First-principles data

HSE06 run on InP (indium phosphide) (Cmc2_1) finished: calculated electronic band gap = 1.4 eV; vs expt.: InP (zincblende, F-43m): band gap = 1.42 eV